When triclinic Cd<sub>2</sub>Hg<sub>4</sub>Se<sub>3</sub>S<sub>3</sub> [P1] is calculated with PET-OMAD-S (machine-learned potential), the cell volume per atom is 26.8 Å3/atom. When Ni8Ga [I4/mmm] is calculated with PBEsol, the enthalpy of formation is -0.13 eV/atom. We ran PBEsol on orthorhombic lithium zinc iodide [Cmmm] and found that its enthalpy of formation is -1.07 eV/atom. When tetragonal AuCoP [P4/nmm] (on the lattice of RhCoP) is calculated with r2SCAN, the electronic DOS in a window of about ±0.2 eV centered on the Fermi energy is 0.723 states/eV per atom. We ran PET-MAD-S 1.6 (machine-learned potential) on monoclinic Sn<sub>3</sub>S<sub>2</sub>I<sub>2</sub> [C2/m] and found that its bulk modulus B is 18 GPa. When tetragonal Cu<sub>2</sub>ScGaS<sub>4</sub> [I-4] is calculated with r2SCAN (remark: doubtful), the orientationally averaged effective hole mass (harmonic average) is 2.982 m0. We ran r2SCAN on rhombohedral BaSr<sub>2</sub>Sc<sub>3</sub>Sn<sub>3</sub>H<sub>3</sub> [R32] and found that its enthalpy of formation is -0.62 eV/atom. We ran PBEsol on tetragonal CsCa<sub>4</sub>P<sub>2</sub>As [P4/mmm] and found that its conduction-band effective mass is 0.43 m0. We ran PBEsol on monoclinic Sr<sub>2</sub>CaSnTe<sub>2</sub>Se<sub>2</sub> [P2/m] (+1.2% shear strain between [001] and [010]) and found that its elastic strain energy is 0.360 meV per atom and its shearing stress is 0.309 GPa. We ran r2SCAN on orthorhombic Ba<sub>5</sub>SrZrO<sub>8</sub> [Immm] and found that its enthalpy of formation is -3.01 eV/atom. When gamma-triphosphorus pentanitride [Imm2] (-2% uniaxial strain along [100]) is calculated with PET-MAD-S 1.6 (machine-learned potential), the elastic strain energy is 10.12 meV per atom and the uniaxial stress (tension positive) is -17.64 GPa. When orthorhombic MgHfAg<sub>4</sub> [Cmmm] (at 3 GPa) is calculated with HSE06, the electronic DOS in a window of about ±0.2 eV centered on the Fermi energy is 0.323 states/eV per atom. We ran WC on YGa3 [Pm-3m] and found that its theoretical energy band gap is 0.00 eV. When orthorhombic HfW<sub>2</sub>TiO<sub>8</sub> [Imm2] (on the lattice of HfZr2TiO8) is calculated with HSE12, the theoretical energy band gap is 0.00 eV. We ran PBEsol on monoclinic LiBiO<sub>2</sub> [C2/c] and found that its theoretical E<sub>g</sub>^dir is 1.741 eV. We ran GAM on rhombohedral BiCuSeTe [R-3m] and found that its cell volume per atom is 30.5 Å3/atom. We ran vdW-DF3-opt1 on V2Se [P4/nmm] (on the lattice of V2Te) and found that its min. optical phonon freq. at Γ (imag. as negative) is 23.81 1/cm. When trigonal Mg<sub>2</sub>PbS<sub>3</sub> [P-3m1] (+2% biaxial strain in the (0001) plane) is calculated with PBEsol+D3(BJ), the theoretical energy band gap is 1.25 eV. When TaWGeSi3 [P4mm] (+1.6% biaxial strain in the (100) plane) is calculated with HSE06, the electronic DOS in a window of about ±0.2 eV centered on the Fermi energy is 0.200 states/eV per atom, the elastic strain energy is 8.556 meV per atom and the average in-plane normal stress (+ tensile, − compressive) is 5.705 GPa. When trigonal zinc sulfide [P3m1] is calculated with r2SCAN, the min. optical phonon freq. at Γ (imag. as negative) is 33.87 1/cm, the κ<sub>l</sub>,avg (300 K) is 27.86 W m-1 K-1, the basal-plane (⊥ c) lattice thermal conductivity at T = 300 K is 29.53 W m-1 K-1, the lattice contribution to the c-axis thermal conductivity at 300 K is 24.53 W m-1 K-1 and the isotropic average of the lattice thermal conductivity tensor at 300 K in the absence of isotopic disorder is 30.27 W m-1 K-1. Experiment gives ZnS (F-43m) a thermal conductivity of 27 W/(m K) (300 K). Experiment gives ZnS (phase not stated) a thermal conductivity of 27.2 W/(m K) (293 K). Experiment gives ZnS (wurtzite, P63mc) a thermal conductivity of 27 W/(m K) (in the basal plane). When rhombohedral zirconium ditelluride [R-3m] is calculated with optB88-vdW, the min. optical phonon freq. at Γ (imag. as negative) is 93.42 1/cm. We ran PET-OMAD-S (machine-learned potential) on orthorhombic Ta<sub>2</sub>Nb<sub>3</sub>W [Cmmm] and found that its bulk modulus B is 173 GPa. We ran r2SCAN+D4+SOC on tetragonal CsRbCd<sub>2</sub>P<sub>2</sub> [P4mm] (+1.6% biaxial strain in the (001) plane) and found that its elastic strain energy is 2.847 meV per atom and its average in-plane normal stress (+ tensile, − compressive) is 0.968 GPa. When orthorhombic Zr<sub>2</sub>TiTe<sub>2</sub> [Cmcm] is calculated with optB88-vdW (remark: doubtful: it includes the strain energy of another functional's geometry), the enthalpy of formation is -0.61 eV/atom.